Q: What does r2SCAN meta-GGA give for AgKBr₂ (P3̄m1, #164) (biaxially strained by +1.5% in the (0001) plane)?
A: The theoretical direct gap Eg,dir is 2.931 eV.

Task: estimate the r2SCAN meta-GGA result for SnSiS₄ (C2, #5).
Answer: theoretical direct gap Eg,dir 2.045 eV

Q: What does HSEsol give for SnSi₃C₄ (P3m1, #156)?
A: The theoretical direct gap Eg,dir is 3.518 eV.

Task: estimate the MS2 result for KRbGe2O3 (R-3m).
Answer: theoretical direct gap Eg,dir 1.493 eV

Q: What does HSE06@PBE give for In₂Na₂GeS₆ (Cc, #9) (+2.25% [100] uniaxial strain)?
A: The theoretical direct gap Eg,dir is 3.187 eV.
Measurements on unstrained In2Na2GeS6 (Cc) find a band gap of 3.17 eV (powder, 298 K, UV-vis diffuse reflectance).

Q: What does DFT-LDA give for Al₂Sc₄YN₇ (I4mm, #107) ((100) biaxial strain, ε∥ = -2.4%, ε⊥ = 0) (remark: doubtful: the gap is so narrow that the bands may be crossed or inverted)?
A: The theoretical direct gap Eg,dir is 0.028 eV.

Q: What does GW (G0W0 from LDA) give for cubic perovskite ZrBaO₃ (biaxially strained by +1% in the (110) plane)?
A: The theoretical direct gap Eg,dir is 4.975 eV.
In experiments on unstrained ZrBaO3 (cubic perovskite, Pm-3m), the smallest direct gap is 4.89 eV (UV-visible transmittance).

Task: estimate the DFT (PBE) result for zinc-blende GaN (F4̄3m, #216).
Answer: theoretical direct gap Eg,dir 1.780 eV
Experimentally, GaN (F-43m) has a band gap of 3.3 eV (zincblende, 0 K, direct).

Task: estimate the HSE06 hybrid DFT result for AlTlH₄ (I4/mcm, #140) (biaxially strained by +3% in the (001) plane).
Answer: theoretical direct gap Eg,dir 0.860 eV

Task: estimate the HSE06 hybrid DFT result for ScGaIn₂N₄ (Pm, #6).
Answer: theoretical direct gap Eg,dir 2.034 eV

Task: estimate the HSE06@PBE result for ZnMg₄O₅ (I4/m, #87).
Answer: theoretical direct gap Eg,dir 5.638 eV

Task: estimate the PBE+D3 result for Cd₄S₃Se (Pm, #6).
Answer: theoretical direct gap Eg,dir 0.981 eV

Q: What does HSE06@PBE give for GeNbAsO6 (P312)?
A: The theoretical direct gap Eg,dir is 2.158 eV.

Task: estimate the PBE+D4 result for AuRb₃O₂ (R3̄c, #167).
Answer: theoretical direct gap Eg,dir 1.912 eV

Q: What does HSE06 hybrid DFT give for a two-dimensional crystal of BiScSb₂Te₆ (strained +1.5% along both in-plane axes)?
A: The theoretical direct gap Eg,dir is 1.672 eV.

Task: estimate the HSE06 hybrid DFT result for GeSi₃O₈ (Pmmm, #47).
Answer: theoretical direct gap Eg,dir 6.012 eV

Task: estimate the GLLB-SC result for willemite-II Si₃N₄ (I4̄3d, #220) (biaxially strained by -3% in the (110) plane).
Answer: theoretical direct gap Eg,dir 6.734 eV
When unstrained Si3N4 (γ, spinel, Fd-3m) is measured, the band gap is 5.05 eV (direct).

Task: estimate the TASK result for GaAl₂P₂As (P3m1, #156) (biaxially strained by +1.5% in the (101̄0) plane).
Answer: theoretical direct gap Eg,dir 2.429 eV

Task: estimate the HSE06@PBE result for ZnMgO₂ (P4̄m2, #115) ((001) biaxial strain, ε∥ = +2%, ε⊥ = 0).
Answer: theoretical direct gap Eg,dir 3.445 eV
As measured, ZnMgO2 (alloy, P63mc) has a band gap of 4.5 eV (film).

Task: estimate the PBE0@PBE result for Na5SrCaP3 (I-4m2).
Answer: theoretical direct gap Eg,dir 2.045 eV

Q: What does HSE06 hybrid DFT give for LaCN₂Cl (P2₁/m, #11)?
A: The theoretical direct gap Eg,dir is 5.156 eV.

Task: estimate the DFT-LDA result for a two-dimensional crystal of Ga₂SeS (strained -1% along both in-plane axes).
Answer: theoretical direct gap Eg,dir 2.442 eV

Task: estimate the HSE03 result for cubic Cs₃Sb.
Answer: theoretical direct gap Eg,dir 1.387 eV
When Cs3Sb (alloy, Fd-3m) is measured, the band gap is 1.6 eV (300 K).

Q: What does HSE06 hybrid DFT give for TiCuLi₂NaSe₄ (P4̄2m, #111) (biaxially strained by -3% in the (001) plane)?
A: The theoretical direct gap Eg,dir is 2.949 eV.

Q: What does DFT-LDA give for 4H-ZnS (biaxially strained by +1.6% in the (0001) plane)?
A: The theoretical direct gap Eg,dir is 1.872 eV.
As measured, unstrained ZnS (4H, P63mc) has a band gap of 3.85 eV.

Q: What does GW (G0W0 from PBE) give for TiSiO₄ (Cmmm, #65) (+1.5% [001] uniaxial strain)?
A: The theoretical direct gap Eg,dir is 2.865 eV.

Q: What does LAK give for PbLi₈O₆ (R3̄, #148)?
A: The theoretical direct gap Eg,dir is 3.074 eV.

Q: What does DFT (PBEsol) give for KTl2AsO4 (I-42m)?
A: The theoretical direct gap Eg,dir is 0.905 eV.

Q: What does HSE06@PBE give for GaAs?
A: The theoretical direct gap Eg,dir is 1.264 eV.
Experiment gives it a band gap of 1.42 eV (zincblende, 300 K, spectroscopic ellipsometry).

Task: estimate the HSE06 hybrid DFT result for PtZrS₂Se₂ (P3m1, #156) (shear strain of +1.5% between the [0001] and [11̄00] directions).
Answer: theoretical direct gap Eg,dir 1.186 eV

Task: estimate the DFT (PBE) result for YScO₃ (R3̄c, #167).
Answer: theoretical direct gap Eg,dir 3.392 eV

Q: What does DFT (PBE) give for Zr₇P₄O₈ (P1̄, #2)?
A: The theoretical direct gap Eg,dir is 0.861 eV.